First-principles data

Ga6TeS2Se3, sheet by DFT (LDA) (remark: doubtful) => valence band maximum below the vacuum level 5.97 eV
ordered CdS₀.₇₅Te₀.₂₅ (space group Pmm2, No. 25) by WC => heat of formation -0.55 eV per atom
ordered Sn₀.₅Ge₀.₅ (space group Pmma, No. 51), neutral missing tin atom, 32 atoms/cell by RPBE+D3 => density of states within about 0.4 eV of the Fermi energy 0.237 states/eV per atom
Ga₂AlPAs₂ (space group I-4m2, No. 119) by PET-OMat-S (machine-learned potential) => heat of formation -0.40 eV per atom
In₂GaAl₂As₅ (space group Cm, No. 8) by PET-MAD-S 1.6 (machine-learned potential) => lowest zone-centre optic mode frequency (negative when imaginary) 53.64 cm^-1
chalcopyrite AgGaSe₂ by DFT-PBEsol => lattice constant a 5.926 Å, c 11.15 Å; vs experiment: a = 5.985, c = 10.9 Å (chalcopyrite, 298 K)
CaMn₂Sb₂ (space group P-3m1, No. 164), neutral calcium-on-antimony antisite, -2.4% biaxial strain in the (0001) plane of the ordered structure, 30-atom supercell, referenced to the pure elements by DFT-PBEsol => formation enthalpy 3.54 eV
La12AlGaAs2 (space group I4/mmm) by PET-OMat-S (machine-learned potential) => mean atomic volume 29.5 Å3/atom
AsSbBrCl₂I₃, atomically thin sheet by DFT-PBE => calculated E_gap 2.70 eV
GaAl₂As₃, slab model of the (100) surface, slab thickness ca. 8 Å, Miller indices {110} referred to the underlying cubic lattice by DFT-r2SCAN => calculated minimum vertical band gap 1.907 eV
Zr3Si3N8 (space group R3), neutral Zr vacancy, 28-atom cell by DFT-PBEsol => calculated largest eigenvalue gap in the neighborhood of the Fermi level 1.982 eV, calculated energy of the lowest unoccupied state relative to the highest occupied state 0.000 eV
tetragonal rutile VO₂, neutral missing vanadium atom, 24 atoms/cell by LAK => density of states within about 0.4 eV of the Fermi energy 0.238 states/eV per atom, spin polarization around the Fermi energy 89.56 %, maximum local spin moment 0.790 Bohr magnetons
K2TaSbO6 (space group Fm-3m), N substituting for O, 1 in 24 by DFT-PBEsol => total spin magnetic moment of the cell 1 Bohr magnetons, maximum local spin moment 0.490 Bohr magnetons
C (space group Fd-3m, No. 227) by DFT-PBE => mean atomic volume 5.7 Å3/atom; vs experiment: volume = 5.67 Å³/atom (293 K, diffraction)
NbMoCr₂N₂(110) surface (space group P4mm, No. 99), 8.5 Å thick film by DFT-PBEsol (remark: doubtful) => calculated E_gap 0.00 eV
Al2NP (space group R3m) by MACE-MPA-0 (machine-learned potential) (remark: without LO-TO splitting) => highest Γ-point phonon frequency 638 cm^-1
LiCdC₁₂ (space group P6/mmm, No. 191) by DFT-PBEsol => lattice constant a 4.285 Å, c 10.65 Å
InBr₃ (space group C2/m, No. 12) by PBE+D3(BJ) => electron band mass 0.37 m0
Ta2NbC2Si (space group I4mm) by PET-OMat-S (machine-learned potential) => lowest zone-centre optic mode frequency (negative when imaginary) 82.17 cm^-1
ordered Hf₀.₇₅Zr₀.₂₅O₂ (space group I-42m, No. 121), neutral missing oxygen atom (next to 1 Hf and 1 Zr), relative to the pure elements, supercell of 24 atoms by SevenNet-l3i5 (machine-learned potential) => formation enthalpy 6.19 eV
Zn₂PBr (space group R3m, No. 160) by PET-OMAD-S+D3(BJ) (machine-learned potential) (remark: without LO-TO splitting) => highest Γ-point phonon frequency 371 cm^-1
PtCu4 (space group Immm), neutral Pt-on-Cu antisite (next to 8 Cu and 4 Pt), 35-atom cell, Cu-rich by DFT-PBEsol => formation enthalpy 0.30 eV
rhombohedral Sb₂Te₃ (space group R-3m, No. 166), atomically thin sheet, 1-layer slab by r2SCAN+D3(BJ) => cleaving energy 0.33 J/m^2
WSeTe (space group P6₃mc, No. 186), atomically thin sheet, 2 monolayers by r2SCAN+rVV10 (remark: doubtful) => E_vac − E_CBM 3.23 eV